Calculated properties

Fe2CuRbCl8 in C2/m, monoclinic; r2SCAN+U+rVV10; largest sphere-integrated spin magnetic moment: 3.84 μB
HfFeSr2O6 in C2/m, monoclinic; r2SCAN+U; largest sphere-integrated spin magnetic moment: 3.48 μB
Mg14NiMnO16 in Pmmm; r2SCAN+U; largest sphere-integrated spin magnetic moment: 4.13 μB
PdCo2Cs2Se4 in Fmmm, orthorhombic; r2SCAN+rVV10; largest sphere-integrated spin magnetic moment: 1.23 μB; avg. spin splitting (VBM − 1 eV to VBM): 0.092 eV; mean spin-splitting energy over the first 1 eV of the unoccupied bands: 0.071 eV; energy of the most stable non-altermagnetic spin configuration with respect to the most stable altermagnetic one: -0.1 meV per magnetic atom
PdFe2CsCl8 in C2/m, monoclinic; r2SCAN+U+rVV10; largest sphere-integrated spin magnetic moment: 3.83 μB
NH4NaNi3(P2O7)2·2H2O in C2/c, monoclinic; r2SCAN+U; largest sphere-integrated spin magnetic moment: 1.74 μB; avg. spin splitting (VBM − 1 eV to VBM): 0.015 eV; mean spin-splitting energy over the first 1 eV of the unoccupied bands: 0.003 eV; energy of the most stable non-altermagnetic spin configuration with respect to the most stable altermagnetic one: 0.0 meV per magnetic atom
Gd3ONS2 in C2/m, monoclinic; r²SCAN; largest sphere-integrated spin magnetic moment: 6.87 μB
Pd5Mn2Si in Pbam, orthorhombic; r²SCAN; largest sphere-integrated spin magnetic moment: 4.19 μB; energy of the most stable non-altermagnetic spin configuration with respect to the most stable altermagnetic one: -3.9 meV per magnetic atom
Co2NbB2 in Cmc2_1, orthorhombic; r²SCAN; largest sphere-integrated spin magnetic moment: 0.70 μB
Rb2CoVS4 in Fddd; r2SCAN+rVV10; largest sphere-integrated spin magnetic moment: 1.90 μB
IrCuSrO5 in C2/c, monoclinic; r2SCAN+U; largest sphere-integrated spin magnetic moment: 1.01 μB; energy of the most stable non-altermagnetic spin configuration with respect to the most stable altermagnetic one: -29 meV per magnetic atom
AuPd6Cr in P4/mmm, tetragonal; r²SCAN; largest sphere-integrated spin magnetic moment: 3.25 μB
Al2Fe3Si in P-3m1, trigonal; r²SCAN; largest sphere-integrated spin magnetic moment: 1.12 μB
Cr6BaS8 in R-3, rhombohedral; r²SCAN; largest sphere-integrated spin magnetic moment: 2.91 μB
RuOF2 in Immm; r2SCAN+rVV10; largest sphere-integrated spin magnetic moment: 0.54 μB
ThCr2Si2-type Co2TlS2; r²SCAN; largest sphere-integrated spin magnetic moment: 2.17 μB; vs experiment: ordered moment = 0.82 μB (for Co, saturated moment per Co)
MnMg5Sb4 in P3m1, trigonal; r2SCAN+rVV10; largest sphere-integrated spin magnetic moment: 4.28 μB
V13Al3 in Amm2; r²SCAN; largest sphere-integrated spin magnetic moment: 1.62 μB
MnAgTlI4 in I-4, tetragonal; r2SCAN+U+rVV10; largest sphere-integrated spin magnetic moment: 4.56 μB
G-phase Co16Ta6Si7; r²SCAN; largest sphere-integrated spin magnetic moment: 1.11 μB; energy of the most stable non-altermagnetic spin configuration with respect to the most stable altermagnetic one: -14 meV per magnetic atom
Ir5Cr4V in P4/mmm, tetragonal; r²SCAN; largest sphere-integrated spin magnetic moment: 2.64 μB
Sr3ZnRu2O9 in P21/c; r²SCAN; largest sphere-integrated spin magnetic moment: 1.43 μB; energy of the most stable non-altermagnetic spin configuration with respect to the most stable altermagnetic one: -16 meV per magnetic atom
MnTiP2O8 in P2_1/m, monoclinic; r2SCAN+U; largest sphere-integrated spin magnetic moment: 4.13 μB
FePt6Zn5 in Immm; r²SCAN; largest sphere-integrated spin magnetic moment: 3.44 μB
YMnGeO5 in P-1; r2SCAN+U; largest sphere-integrated spin magnetic moment: 3.31 μB
CoAcF6 in C2/m, monoclinic; r2SCAN+U; largest sphere-integrated spin magnetic moment: 3.12 μB
SnGaBa2 in P2_1/m, monoclinic; r²SCAN; largest sphere-integrated spin magnetic moment: 0.15 μB
Fe2MgCl8 in C2/m, monoclinic; r2SCAN+U+rVV10; largest sphere-integrated spin magnetic moment: 3.85 μB
NiFeCaGe2 in I-4m2, tetragonal; r²SCAN; largest sphere-integrated spin magnetic moment: 2.65 μB
Ti2Na2Sb2O in I4/mmm, tetragonal; r²SCAN; largest sphere-integrated spin magnetic moment: 0.53 μB; energy of the most stable non-altermagnetic spin configuration with respect to the most stable altermagnetic one: -34 meV per magnetic atom
U3Rh3Sb4 in I-43d; r²SCAN; largest sphere-integrated spin magnetic moment: 2.13 μB; avg. spin splitting (VBM − 1 eV to VBM): 0.011 eV; mean spin-splitting energy over the first 1 eV of the unoccupied bands: 0.017 eV; highest degree of spin polarisation of an electric current: 0.0 %; energy of the most stable non-altermagnetic spin configuration with respect to the most stable altermagnetic one: 3.7 meV per magnetic atom
Cr2NiPt6 in Fmmm; r²SCAN; largest sphere-integrated spin magnetic moment: 2.77 μB